DFT results

Compound, Symmetry, Method, Result, measured
LiCd2FeTe4, Pm, "r2SCAN linear response, Monte Carlo", Néel temperature from linear-response theory 235 K, -
BaRu2Ge2, I4/mmm, DFT (r2SCAN), ΔEf -0.5 eV/atom, -
rock-salt silver iodide, -, DFT (r2SCAN), net magnetic moment μ 0.0 μB per atom, -
pyrargyrite (Ag3SbS3), R3c, r2SCAN+rVV10, atomic volume 23 Å³/atom, volume = 21.94 Å³/atom (diffraction)
Mg2Nb3F15, P2/m, DFT (r2SCAN), crystallographic density Dx 3.05 g/cm³; E_coh per atom 5.11 eV/atom; total density of states (TDOS) at EF 0.22 per eV per atom, -
KMn4AsSe3, Pm, DFT (r2SCAN), atomic volume 28 Å³/atom, -
SrBeAsF, P4/nmm, DFT (r2SCAN), crystallographic density Dx 4.56 g/cm³; E_coh per atom 4.43 eV/atom, -
Rb2PuCl5, Pnma, r2SCAN+rVV10, K0 22 GPa, -
NaNiMoF6, P321, r2SCAN+U, atomic volume 13 Å³/atom, -
alpha-sodium molybdate, -, "an optimally tuned hybrid (PBE-based, with a spin-orbit correction)", calculated direct–fundamental bandgap difference (optimally tuned hybrid functional) 0.02 eV, -
BaLaDyMgSeS4, Cmc21, DFT (PBE), ΔEf -2.0 eV/atom, -
RbPaF6, Cmme, r2SCAN+rVV10, ΔEf -3.8 eV/atom, -
MgMn5As4, P-3m1, DFT (r2SCAN), highest magnetic moment on any atom 4.33 μB; volume magnetization μ0M 0.00 T; ferromagnetic stabilization energy relative to the lowest competing magnetic order -338 meV per magnetic atom, -
ε-titanium monoxide, -, r2SCAN+U, ΔEf -2.6 eV/atom, "TiO (cubic, Fm-3m): formation enthalpy = -519.7 kJ/mol (298 K)"
PtZnIn2, Cmcm, DFT (r2SCAN), atomic volume 20 Å³/atom, -
RuSeS, P213, DFT (r2SCAN), ΔEf -0.6 eV/atom, -